Simulation summary

- calcite-type ferric borate in R$\bar{3}$c: rev-vdW-DF2 formation enthalpy -1.92 eV per atom
- spinel magnesium chromite: vdW-DF3-opt2 formation enthalpy -2.40 eV per atom; vs lab value: formation enthalpy = -1771.1 kJ/mol (spinel, 298 K)
- tetragonal neodymium orthovanadate (NdVO$_{4}$) in I4$_{1}$/amd: r2SCAN+rVV10 formation enthalpy -3.29 eV per atom
- Cs2MgGe3Se8 in P212121: r2SCAN+rVV10 formation enthalpy -0.84 eV per atom
- orthorhombic InYBa$_{2}$Te$_{5}$ in Cmc2$_{1}$: r2SCAN+D4 formation enthalpy -1.58 eV per atom
- C-type yttrium(III) oxide: r²SCAN formation enthalpy -3.87 eV per atom; vs lab value: formation enthalpy = -1908.5 kJ/mol
- Lu5Si3 in P63/mcm: BEEF-vdW, with its ensemble's spread formation enthalpy -0.67 eV per atom
- hexagonal rhenium diboride in P6$_{3}$/mmc: PBE0 formation enthalpy -0.50 eV per atom
- monoclinic NbS$_{2}$Cl$_{2}$ in C2/m: revPBE (remark: it relaxed far from the starting structure) formation enthalpy -0.98 eV per atom
- orthorhombic sodium trifluoromanganate (NaMnF$_{3}$) in Pnma: LDA formation enthalpy -2.53 eV per atom
- ScNi in Pm-3m: BEEF-vdW formation enthalpy -0.53 eV per atom; vs lab value: formation enthalpy = -89.3 kJ/mol (give or take 0.024, by direct synthesis calorimetry)
- monoclinic tetraboron carbide (B$_{4}$C) in Cm: r2SCAN+D4 formation enthalpy -0.13 eV per atom; vs lab value: B4C (R-3m): formation enthalpy = -17.1 kcal/mol (298 K)
- cubic Rh$_{3}$Ce in Pm$\bar{3}$m: RPBE formation enthalpy -0.62 eV per atom
- MnPSe3 in R-3: PBE+D3 (remark: D3 may have made this false) formation enthalpy -0.29 eV per atom
- Cs4Ge(P2Se6)2 in Pca21: HSE06+D3 formation enthalpy -0.67 eV per atom
- orthorhombic InSmBa$_{2}$Te$_{5}$ in Cmc2$_{1}$: rVV10 formation enthalpy -1.31 eV per atom
- monoclinic MnCuO$_{2}$ in C2/m: PBE+D3 formation enthalpy -1.19 eV per atom
- rock-salt LaN in Fm-3m: optB88-vdW formation enthalpy -1.53 eV per atom; vs lab value: formation enthalpy = -299.4 kJ/mol (298 K)
- fluorite-type lutetium dihydride: OFR2 formation enthalpy -0.74 eV per atom; vs lab value: formation enthalpy = -208 kJ/mol
- orthorhombic Sn$_{3}$HgCs$_{2}$Se$_{8}$ in P2$_{1}$2$_{1}$2$_{1}$: vdW-DF-cx formation enthalpy -0.59 eV per atom
- hexagonal AgYbGe in P$\bar{6}$2m: OFR2 formation enthalpy -0.56 eV per atom
- tetragonal Ag$_{2}$Y in I4/mmm: r2SCANh formation enthalpy -0.32 eV per atom; vs lab value: formation enthalpy = -79.8 kJ/mol (high-temperature direct synthesis calorimetry)
- monoclinic Pt$_{3}$Ta in P2$_{1}$/m: MS2 formation enthalpy -0.74 eV per atom
- monoclinic lanthanum oxysulphate (La$_{2}$O$_{2}$(SO$_{4}$)) in C2/c: MS2 formation enthalpy -2.80 eV per atom
- pyrite-type ruthenium disulphide: r2SCAN0 formation enthalpy -0.92 eV per atom; vs lab value: formation enthalpy = -48.1 kcal/mol (298 K)
- monoclinic In$_{3}$AgK$_{2}$Se$_{6}$ in C2/c: revTPSS formation enthalpy -0.75 eV per atom
- tetragonal potassium copper trifluoride in I4/mcm: HSEsol formation enthalpy -2.33 eV per atom
- orthorhombic NaInTe$_{2}$O$_{6}$ in Pbca: PBE+D3 formation enthalpy -1.36 eV per atom
- tetragonal Hg$_{6}$Cs$_{2}$S$_{7}$ in P4$_{2}$nm: r²SCAN formation enthalpy -0.53 eV per atom
- zinc blende ZnSe: GGA-PBE formation enthalpy -0.71 eV per atom; vs lab value: formation enthalpy = -38 kcal/mol, or -0.824 eV/atom (298 K)
- orthorhombic lithium copper vanadate: r2SCAN+D3 formation enthalpy -2.04 eV per atom
- Cu2Sb-type dimanganese antimonide: rVV10 formation enthalpy 0.12 eV per atom; vs lab value: formation enthalpy = -27.6 kJ/mol (powder, 298 K, high-temperature direct synthesis calorimetry)